1. rutile FeF2: HSE06 length of lattice vector a 4.721 Å, lattice constant c 3.313 Å [experiment: a = 4.697, c = 3.309 Å (rutile)]
2. Hg3Se2Br2 (C2/m): HSE06 length of lattice vector a 18.103 Å, unit cell dimension b 9.845 Å, lattice constant c 9.981 Å, β 90.85 deg [experiment: a = 17.529, b = 9.408, c = 9.775 Å (on the paper's own axes)]
3. BaTi5O11 (No. 14): r2SCAN+rVV10 length of lattice vector a 7.520 Å, unit cell dimension b 14.039 Å, lattice constant c 9.898 Å, β 130.23 deg
4. Ba2V4Te3O18 (No. 15): revTPSS length of lattice vector a 19.931 Å, unit cell dimension b 5.680 Å, lattice constant c 14.902 Å, β 99.13 deg
5. Cu3Mg(OH)6Cl2 (P-3m1): r2SCAN+D4 length of lattice vector a 6.205 Å, lattice constant c 5.721 Å [experiment: a = 6.273, c = 5.747 Å (293 K, diffraction)]
6. orthorhombic SiSe2: HSEsol length of lattice vector a 6.268 Å, unit cell dimension b 9.677 Å, lattice constant c 5.845 Å [experiment: a = 5.998 Å (structure determination, on the paper's own axes)]
7. 1T-HfTe2: rVV10 length of lattice vector a 4.021 Å, lattice constant c 6.763 Å [experiment: a = 3.951, c = 6.659 Å (CdI2 type)]
8. MgCr2O4 (No. 227): r²SCAN length of lattice vector a 8.331 Å [experiment: a = 8.333 Å (picrochromite, spinel, 299 K, X-ray diffraction)]
9. TaCl3 (No. 12): PBEsol length of lattice vector a 6.119 Å, lattice constant c 6.766 Å, β 104.47 deg
10. SnGeS3 (P21/c): LAK length of lattice vector a 7.478 Å, unit cell dimension b 11.129 Å, lattice constant c 6.937 Å, β 107.30 deg [experiment: b = 10.22, c = 6.873 Å (on the paper's own axes)]
11. cubic TiC: HSEsol length of lattice vector a 4.279 Å [experiment: a = 4.327 Å (NaCl type, bulk)]
12. BaPd(IO3)4 (No. 1): r²SCAN length of lattice vector a 5.844 Å, unit cell dimension b 7.376 Å, lattice constant c 8.102 Å, β 94.35 deg, unit-cell parameter γ 112.72 deg
13. CsOs2O6 (No. 227): r2SCAN+rVV10 length of lattice vector a 10.122 Å [experiment: a = 10.148 Å (beta-pyrochlore, cubic, 300 K, powder XRD)]
14. B2 ScCu (Pm-3m): LAK length of lattice vector a 3.282 Å [experiment: a = 3.257 Å (experimental lattice constant quoted from earlier work)]
15. Na2Te (Fm-3m): PBE length of lattice vector a 7.338 Å [experiment: a = 7.32 Å (CaF2 type)]
16. CaTa2O6 (Pnma): r²SCAN length of lattice vector a 11.093 Å, unit cell dimension b 7.505 Å, lattice constant c 5.363 Å [experiment: a = 11.068, b = 7.505, c = 5.378 Å (diffraction, on the paper's own axes)]